Simulation summary

At the PET-OMat-S (machine-learned potential) level, NbMoN2 (space group P-3m1) (-1% uniaxial strain along [0001]) shows a cell volume per atom of 10.5 A^3/atom.
According to MACE-MPA-0 (machine-learned potential), CaCd2ZnO4 (space group P1) has a bulk modulus B_0 of 85 GPa.
According to DFT (r2SCAN), BaCdOS (space group No. 63) (at the lattice parameters of BaZnOS) (remark: without LO-TO splitting) has a highest optical phonon frequency at Γ of 602 cm⁻¹.
According to GW (G0W0@LDA), Mg2TeS (space group No. 123) has a theoretical direct gap E_g,dir of 2.259 eV.
According to PBE+D3(BJ), InGa5Al2S8 (space group No. 156) has a cell volume per atom of 21.9 A^3/atom.
In the lab, Cs3AlF6 (Fm-3m) shows a volume of 20.26 Å³/atom (diffraction). According to DFT (PBEsol), cubic Cs3AlF6 (space group Fm-3m) has a cell volume per atom of 19.6 A^3/atom.
Experiment gives GaP (F-43m) a bulk modulus of 88.7 GPa. According to DFT (PBE), 3C-GaP has a bulk modulus B_0 of 75 GPa.
According to DFT (PBEsol), Li2RhAl (space group F-43m) has a bulk modulus B_0 of 86 GPa.
According to PET-OMat-S+D3(BJ) (machine-learned potential), NiClI (space group No. 160) (P = 4 GPa) (remark: without LO-TO splitting) has a highest optical phonon frequency at Γ of 249 cm⁻¹.
At the WC level, HfNb2N3 (space group No. 10) (P = 10 GPa) shows a cell volume per atom of 10.6 A^3/atom.
When NiAs (P63/mmc) is measured, a = 3.618, c = 5.034 Å (niccolite, 298 K, X-ray diffraction) and the density is 7.77 g/cm³ (niccolite, hexagonal). At the DFT (PBE) level, nickeline (NiAs) (space group P63/mmc) shows a lattice constant a of 3.648 angstrom, a c of 5.050 angstrom, a volumetric mass density of 7.626 g/cc, a mean nearest-neighbour (NN) spacing of 2.455 angstrom, a minimum first-shell distance around As of 2.455 angstrom and a largest As–ligand distance in the first coordination shell of 2.455 angstrom.
At the PET-OMat-S (machine-learned potential) level, W2PtGa5 (space group No. 123) shows a minimum optical phonon frequency ω_min at the Γ point (imaginary modes negative) of -69.19 cm⁻¹.
According to PBE+D3(BJ), MoReSe4 (space group No. 187) (P = 3 GPa) has a volume change of -4.648 %.
At the DFT (PBE) level, LaPtBi (space group No. 216) (at the lattice parameters of LuPtBi) shows a minimum optical phonon frequency ω_min at the Γ point (imaginary modes negative) of 121.0 cm⁻¹.
At the PW91 level, Pb2ZrSnO6 (space group No. 107) (remark: doubtful) shows a hole effective mass (harmonic mean over directions) of 1.044 m_e.
According to DFT (PBE), TiNiSi4 (space group No. 38) (P = 2 GPa) has a largest Ni–ligand distance in the first coordination shell of 2.742 angstrom and a volume change of -1.708 %.